First-principles data

hexagonal Fe2SeTe (P-6m2), (11-20) slab, film thickness 8.0 Å by PBE → net magnetic moment μ 1.75 μB/atom
zinc-blende aluminium nitride by PBE+D3 → volume 10.6 Å3/atom; vs experimental value: AlN (P63mc): volume = 10.43 Å³/atom (diffraction)
ZnCd2Hg3S3Te3 (Cm) by r2SCAN → lattice constant a 7.569 Å, unit-cell parameter b 13.13 Å, length of lattice vector c 7.511 Å
triclinic BiSbSTe2 (P1), neutral Te-site vacancy (V_Te) (site 1 of 4), periodic cell with 30 atoms by HSE06@PBE → calculated max. energy gap near EF 0.663 eV, calculated occupied-unoccupied gap 0.663 eV
monoclinic NbMoAs2 (P2_1/m), (010) slab, film thickness 3.5 Å by PBE → electron work function 4.71 eV
cobalt disilicide (CoSi2), (110) slab, approximately 8 Å thick by BLYP → electron work function 4.47 eV
CoS2 (Pa-3), Se substituting for S, 6.25% Se by AM05 (remark: doubtful) → net spin magnetic moment per cell 1.492 μ_B
rhombohedral CdZnTe2 (R3m), (11-20) slab, film thickness 9.0 Å by PBE0@PBE → ionization energy 6.14 eV
rhombohedral Cd2STe (R3m), (11-20) slab, film thickness 8.9 Å by PBE → calculated min. direct gap 1.387 eV
trigonal GeSSe (P3m1), 2D slab, 4-layer slab by r2SCAN+rVV10 → cleavage energy Ecl 0.32 J/m^2
HfZrC2 (R-3m), (10-10) surface, 4.7 Å film by PBEsol → mean density of states in a window of roughly ±0.2 eV centred on EF 0.825 states/eV per atom
trigonal Hf2Se3S (P-3m1) by LDA (remark: doubtful: the gap is so narrow that the bands may be inverted) → CBM effective mass 0.38 m0
rhombohedral Sc2InAlO6 (R3) by MACE-MPA-0+D3(BJ) (machine-learned potential) → formation energy -3.10 eV per atom
tetragonal YRh2Si2 (I4/mmm), (100) slab, film thickness 4.0 Å by PBEsol → surface energy γ 2.13 J/m^2
HfSSe (C2/m) by r2SCAN+D3(BJ) → volume 23.7 Å3/atom
Cd2HgSeTe2 (P3m1) by Stillinger-Weber (force field) → volume 31.7 Å3/atom